DFT results

Mg2ZnO3 (magnesium zinc oxide) (I4/mmm) was studied in PBE, where its atomic volume equals 9.8 Å³/atom.

Within PBEsol, CuAc4HgGe2 (copper actinium mercury germanide) (R-3m) is found to have an atomic volume of 28.4 Å³/atom.

Sb6AlP4As3 (R3m) was studied in WC, where its atomic volume equals 29.8 Å³/atom.

Within r2SCAN, Ta2Br (tantalum bromide) (C2/m) is found to have an atomic volume of 19.4 Å³/atom.

TaNbP2 (Imm2) was studied in PBE, where its atomic volume equals 16.0 Å³/atom.

Ta2NbW2C5 (R-3m) (at 7.5 GPa) was studied in CHGNet 0.3.0 (machine-learned potential), where its atomic volume equals 10.7 Å³/atom.

B2NP (R3m) (+0.8% (11-20) biaxial strain) was studied in GFN1-xTB (tight binding), where its atomic volume equals 9.1 Å³/atom.

When RuAl (Pm-3m) is measured, the volume is 13.39 Å³/atom (diffraction). B2 RuAl (Pm-3m) was studied in SCAN, where its atomic volume equals 13.1 Å³/atom.

Within PBEsol, Pb2AlNbO6 (P4/mmm) is found to have an atomic volume of 12.1 Å³/atom.

In experiments on unstrained K2AgF4 (Cmce), the volume is 17.95 Å³/atom (200 K, diffraction). Within vdW-DF-C09, K2AgF4 (potassium silver fluoride) (I4/mmm) (+1.5% (110) biaxial strain) is found to have an atomic volume of 17.4 Å³/atom.

the W-Mo compound W3Mo2 (C2/m) was studied in r2SCAN, where its atomic volume equals 15.9 Å³/atom.

Within rev-vdW-DF2, Sn2OH2 (C2/m) is found to have an atomic volume of 16.9 Å³/atom.